First-principles data

When the (0 0 1) surface of hafnium germanate (I4_1/a, No. 88) (10.6 Å slab) is calculated with HSE06@PBE, the calculated E_gap is 5.27 eV.

When the (0 0 1) surface of θ-aluminum oxide (11.0 Å slab) is calculated with PBE, the calculated E_gap is 2.75 eV. As measured, bulk Al2O3 (θ, C2/m) has a band gap of 7.4 eV.

When CsScCl3 (Pm-3m, No. 221) is calculated with SCAN, the calculated E_gap is 0.00 eV.

When the (1 1 0) surface of IrRhAl2 (P4/mmm, No. 123) (10.5 Å slab) is calculated with PBEsol, the calculated E_gap is 0.00 eV.

We ran HSE06@PBE on the (11-20) surface of Li2SbNbO6 (R-3, No. 148) (10.4 Å slab) and found that its calculated E_gap is 3.93 eV.

When the (1 0 0) surface of Li3AgCl3Br (I4mm, No. 107) (5.2 Å slab) is calculated with PBE, the calculated E_gap is 3.24 eV.

When CaFeCoP2 (I-4m2, No. 119) is calculated with LDA, the calculated E_gap is 0.00 eV.

We ran HSE06 on Sc2InN3 (Pmmm, No. 47) and found that its calculated E_gap is 1.75 eV.

We ran PBEsol on AlNO4 (P2_1, No. 4) and found that its calculated E_gap is 5.44 eV.

When the (11-20) surface of InAlPAs (R3m, No. 160) (10.2 Å slab) is calculated with LDA, the calculated E_gap is 0.88 eV.

We ran LDA on the (11-20) surface of silver subfluoride (Ag2F) (P-3m1, No. 164) (4.4 Å slab) and found that its calculated E_gap is 0.00 eV. When bulk Ag2F (hexagonal, P-3m1) is measured, the band gap is 0 eV (a metal, no gap).

We ran PBEsol on magnesium metagermanate (C2/m, No. 12) and found that its calculated E_gap is 2.81 eV. Experimentally, MgGeO3 (Pbca) has an optical gap of 5.68 eV (polycrystal, 295 K, diffuse reflectance).